Q: What does DFT-LDA give for a sheet of PbGeAs2 (Cm) (2 layers)?
A: The CBM depth below vacuum is 4.68 eV.

Task: estimate the GGA-PBE result for a Mg₂Zn(0 0 1) slab (C2/c, No. 15) (10.0 Å thick film).
Answer: work function Φ 3.84 eV

Q: What does GGA-PBEsol give for neutral V(N) (next to 2 In and 4 Sc) in Sc₃InN₄ (I4/mmm, No. 139) (32-site supercell)?
A: The mean radial displacement of the defect's first coordination shell (positive outward) is 0.031 Å and the maximum displacement of a host atom from its unrelaxed position is 0.178 Å.

Q: What does PBE+D2 give for a neutral H interstitial in Pd (Fm-3m) (27-atom cell, from the pure elements) (remark: doubtful: it includes the strain energy of another functional's geometry)?
A: The defect formation energy is -0.11 eV.

Q: What does GGA-PBE give for an α-NaFeO2-type KBiS₂(112̄0) slab (12.3 Å thick film)?
A: The calculated direct gap Eg,dir is 1.867 eV.
In experiments on bulk KBiS2 (alloy, Fm-3m), the band gap is 1.23 eV (diffuse reflectance).

Q: What does DFT-LDA give for As substituting for Se (site 3 of 4) in a sheet of Ta3CrSe8 (1 in 24)?
A: The density of states N(E) averaged over approximately EF ± 0.4 eV is 0.361 states/eV per atom, the spin polarisation near the Fermi level is -11.65 % and the maximum site-projected spin moment is 1.571 μ_B.

Q: What does HSE06 hybrid DFT give for cubic KMnF₃?
A: The calculated energy band gap is 3.88 eV.

Task: estimate the SevenNet-0 (machine-learned potential) result for a neutral O vacancy (next to 3 Ru) in HfRu2IrO8 (Pmmm) (24-atom cell, from the pure elements).
Answer: defect formation energy 2.73 eV